PET-OMat-S (machine-learned potential) run on Ti2NbC2 in C2/c (remark: without LO-TO splitting) finished: ω_max(Γ) = 648 1/cm
r2SCAN run on chalcopyrite copper aluminum disulfide in #122, biaxially strained by +1.5% in the (110) plane (remark: without LO-TO splitting) finished: ω_max(Γ) = 432 1/cm [measured: unstrained CuAlS2 (I-42d): highest zone-centre phonon 446 cm⁻¹ (single crystal, 300 K, Raman scattering)]
HSE06 run on φ-AgIn2 in #140, biaxially strained by -1.5% in the (110) plane (remark: without LO-TO splitting) finished: ω_max(Γ) = 188 1/cm
PET-MAD-S 1.6 (machine-learned potential) run on Sn2HfGeP4 in #8 (remark: without LO-TO splitting) finished: ω_max(Γ) = 408 1/cm